First-principles data

Crystal & System & Functional & Result & experiment \\
\hline
TiO$_2$ (anatase) & - & GGA-PBE & lattice parameter a 3.803 Å; length of lattice vector c 9.713 Å; calculated density 3.777 g/cm³; mean nearest-neighbour distance 1.948 Å; minimum first-shell coordination distance d$_{min}$ of O 1.948 Å; longest O bond length in the first coordination shell 2.005 Å & a = 3.78, c = 9.51 Å (anatase, 300 K), density = 3.84 g/cm³ (anatase, theoretical density) \\
wurtzite InSb & ε$_{biax}$ = -2% in the (0001) plane & LDA & E$_{strained}$ − E$_{unstrained}$ 8.794 meV atom⁻¹; avg. in-plane stress (+ = tension) -2.100 GPa & - \\